| Crystal | Space group | System | Theory | Remark | E_f [eV atom⁻¹] | experimental value |
|---|---|---|---|---|---|---|
| orthorhombic Mo2Ti3N5 | Immm | - | DFT (LDA) | doubtful: it includes the strain energy of another functional's geometry | -1.54 | - |
| monoclinic WGeSi | Cm | - | DFT-PBEsol | - | -0.22 | - |
| monoclinic HfO2 | P21/c | - | DFT-PBEsol | - | -3.63 | formation enthalpy -1144.7 kJ/mol (monoclinic, 298 K) |
| trigonal VTaNb2N4 | P3m1 | P3m1 order with 14% unlike pairs | PET-OMat-S (machine-learned potential) | - | -1.14 | - |
| rhombohedral Pb2Cd2SnS5 | R3m | - | PET-OMAD-S (machine-learned potential) | - | -0.52 | - |
| trigonal Ge3Sn | P3m1 | - | DFT-PBE | - | 0.05 | - |
| orthorhombic TaNb2N3 | Amm2 | - | DFT (LDA) | doubtful: it includes the strain energy of another functional's geometry | -1.53 | - |
| AgCuI2 | P3m1 | - | DFT-PBEsol | - | -0.30 | - |
| tetragonal FePdPt2 | P4/mmm | - | PET-OMat-S (machine-learned potential) | not the ground state | -0.19 | - |
| rhombohedral MgMn4O8 | R-3m | spins ferromagnetic | DFT-PBE | doubtful: it includes the strain energy of another functional's geometry | -1.82 | - |
| orthorhombic Zr4Ta4SiCN4 | C222 | - | DFT-PBEsol | - | -0.92 | - |
| monoclinic ZrO2 | P21/c | - | DFT-PBE | - | -3.42 | formation enthalpy -1101 kJ/mol (at 298.15 K) |
| rhombohedral ErSmMn3Co14 | R3m | - | DFT-PBE | - | -0.06 | - |
| V4CN3 | Pm-3m | - | TPSS | - | -0.92 | - |
| BaAl2ZrO6 | R32 | - | RPBE | doubtful: it includes the strain energy of another functional's geometry | -2.85 | - |
| orthorhombic TlAlZr2O6 | Amm2 | - | DFT-PBE | doubtful: it includes the strain energy of another functional's geometry | -2.63 | - |
| Mg5ZnO6 | Amm2 | - | RPBE+D3 | doubtful: it includes the strain energy of another functional's geometry | -2.41 | - |
| CaCdGeP2 | P63mc | - | DFT-PBE | - | -0.47 | - |
| Ta2NbC3 | C2/m | - | r2SCAN+SOC | doubtful: it includes the strain energy of another functional's geometry | -0.73 | - |
| tetragonal HfZrO4 | P4/mmm | - | DFT-PBEsol | - | -3.57 | - |
| Ru3Pt | Pmm2 | - | MACE-MPA-0 (machine-learned potential) | - | 0.04 | - |
| Ge5Si3 | P3m1 | - | LAK | doubtful: it includes the strain energy of another functional's geometry | 0.04 | - |
| orthorhombic TiSiTe2 | Pmm2 | - | DFT-r2SCAN | doubtful: it includes the strain energy of another functional's geometry | -0.23 | - |
| hexagonal Hf6FeGa2 | P-62m | - | DFT (LDA) | doubtful: it includes the strain energy of another functional's geometry | -0.39 | - |
| tetragonal BaO2 | I4/mmm | - | DFT-r2SCAN | - | -2.14 | formation enthalpy -629.7 kJ/mol (298 K) |
| orthorhombic Na2MnSi2O6 | Fdd2 | - | PBE+U | - | -2.75 | - |
| rhombohedral Sc2InGaO6 | R3 | - | DFT-PBE | doubtful: it includes the strain energy of another functional's geometry | -2.55 | - |
| CsCl-type FeSi | - | - | WC | - | -0.56 | FeSi (P213): formation enthalpy -19 kcal/mol (298 K) |
| Cr2PAs | Pmn21 | - | TPSS | doubtful: it includes the strain energy of another functional's geometry | -0.31 | - |
| Sr2PbTiO6 | P4/mmm | - | SCAN | doubtful: it includes the strain energy of another functional's geometry | -2.64 | - |
| rhombohedral K2CaC2O6 | R-3m | - | DFT-PBEsol | - | -2.09 | - |
| MoPtSi | F-43m | - | PET-OMat-S (machine-learned potential) | - | 0.07 | - |